{"formula": "As4 Ga2 In4 N1 P1", "sg": "C222", "xc": "PBE", "ρ [g/cm3]": 5.329, "mean nearest-neighbour distance [Å]": 2.400, "a-axis lattice constant [Å]": 5.804, "cell parameter along the b axis [Å]": 17.43, "length of lattice vector c [Å]": 5.811, "average distance d_avg from P to the 4 nearest atoms [Å]": 2.604}
{"formula": "Pb6 S1 Se2 Te3", "sg": "Cm", "xc": "r2SCAN", "ρ [g/cm3]": 7.952, "mean nearest-neighbour distance [Å]": 3.090, "a-axis lattice constant [Å]": 23.20, "cell parameter along the b axis [Å]": 4.472, "length of lattice vector c [Å]": 7.753, "interaxial angle β in the conventional cell [°]": 109.5}
{"formula": "Br2 Cu1 Ga1 I2", "sg": "C2/m", "xc": "PBE+D3(BJ)", "ρ [g/cm3]": 5.474, "mean nearest-neighbour distance [Å]": 2.694, "a-axis lattice constant [Å]": 12.92, "cell parameter along the b axis [Å]": 3.886, "length of lattice vector c [Å]": 6.714, "interaxial angle β in the conventional cell [°]": 100.3}
{"formula": "Cs2 Pd3 S4", "sg": "Fmmm", "measured": "a = 6.275 Å (diffraction, on the paper's own axes); Cs2 Pd3 S4 (C2/m): density = 4.93 g/cm³ (pycnometry)", "xc": "PBEsol", "ρ [g/cm3]": 5.075, "mean nearest-neighbour distance [Å]": 2.617, "a-axis lattice constant [Å]": 6.265, "cell parameter along the b axis [Å]": 10.62, "length of lattice vector c [Å]": 14.04, "average distance d_avg from Pd to the 4 nearest atoms [Å]": 2.338}